Computed values

Measurements on bulk CdS (hexagonal, P63mc) find a band gap of 2.42 eV.
Task: estimate the DFT (PBE) result for a wurtzite cadmium(II) sulfide(112̄0) slab (P6₃mc) (8.4 Å thin film).
Answer: calculated band gap 1.8 eV

Task: estimate the DFT (PBE) result for Sr₂ZrTiO₆ (P4/mmm).
Answer: calculated band gap 2.3 eV

Experiment gives bulk GaAs (zincblende, F-43m) a band gap of 1.4 eV.
Task: estimate the HSE06@PBE result for the (110) surface of zinc-blende GaAs (F-43m) (6.1 Å film).
Answer: calculated band gap 0.9 eV

Experiment gives MgZnO2 (alloy, P63mc) a band gap of 4.5 eV (film).
Task: estimate the PBE0@PBE result for a MgZnO₂(100) slab (Pmn2₁) (8.3 Å thin film).
Answer: calculated smallest direct gap 4.633 eV